1. trigonal NaTlMnO₄ [P3̄m1, No. 164]: DFT-r2SCAN net moment 0.14 μB per atom
2. tetragonal Cr₂OsO₆ [P4₂/mnm, No. 136]: r2SCAN+U theoretical least direct gap 0.35 eV
3. orthorhombic FeV₂SbO₈ [Cmmm, No. 65]: r2SCAN+U energy above competing phases 4 meV/atom
4. zircon-type BiVO₄: r2SCAN+U volume 14.3 Å³ per atom [experiment: volume = 14.63 Å³/atom (diffraction)]
5. CsPtTl [F-43m]: DFT-PBE volume 37.1 Å³ per atom
6. monoclinic CrRuO₄ [P2/c, No. 13]: r2SCAN+U net moment 0.00 μB per atom
7. orthorhombic CaPrGa₂ [Amm2, No. 38]: DFT-r2SCAN (remark: 4f moments left out) net moment 0.00 μB per atom
8. monoclinic Tl₂Cu₃O₄ [C2/m, No. 12]: r2SCAN+rVV10 net moment 0.00 μB per atom
9. oP10-CrB₄: DFT-r2SCAN energy of formation -0.27 eV per atom
10. tetragonal LaFe₂Sb₂ [I4/mmm, No. 139]: DFT-r2SCAN density 7.19 g/cm³, energy above competing phases 231 meV/atom, cohesive energy 4.06 eV/atom, states at Fermi level 0.37 per eV per atom
11. monoclinic Rb₂PbZnBr₆ [C2/m, No. 12]: r2SCAN+rVV10 net moment 0.00 μB per atom
12. monoclinic SrBe₄O₅ [C2, No. 5]: a fit to the RPA's screening (on r2SCAN's bands) inverse range of the screening 1.45 Å⁻¹
13. cubic Th₃Pt₃Sb₄ [I4̄3d, No. 220]: DFT-r2SCAN energy of formation -1.27 eV per atom
14. hexagonal HfMo₃Mn₃ [P6̄m2, No. 187]: r2SCAN+rVV10 volume 15.0 Å³ per atom
15. hexagonal RbNiBr₃ [P6₃/mmc, No. 194]: r2SCAN+rVV10 largest atomic moment 1.48 μB, magnetisation 0.00 T, lead of parallel spins over the best other order -129 meV per magnetic atom
16. TiP2 [Pnma], compare: mixture: DFT-PBEsol volume in PBEsol 13.73 Å³ per atom, formation energy in PBEsol -0.963 eV per atom
17. monoclinic InAlF₄ [C2, No. 5]: DFT-PBE density 2.59 g/cm³, energy above competing phases 50 meV/atom, cohesive energy 4.59 eV/atom
18. Zr4Re5Tc3 [P-6m2]: DFT-r2SCAN volume 17.2 Å³ per atom
19. cubic Li₂MnSb [Fm3̄m, No. 225]: DFT-PBE net moment 1.10 μB per atom
20. monoclinic Na₂Cr₂SiO₆ [C2, No. 5]: DFT-PBE energy of formation -2.13 eV per atom
21. monoclinic BiTaO₃Te [P2₁/m, No. 11]: DFT-r2SCAN energy of formation -1.97 eV per atom
22. orthorhombic ZnSi₂S₅ [C222, No. 21]: DFT-r2SCAN density 2.64 g/cm³, energy above competing phases 32 meV/atom, cohesive energy 3.98 eV/atom
23. hexagonal Pd₃In [P6₃/mmc, No. 194]: DFT-PBE volume 16.5 Å³ per atom
24. ilmenite-type NiMnO₃, transition: Curie: r2SCAN+U fit to orders, mean field mean-field Curie temperature by the fit to orders 307 K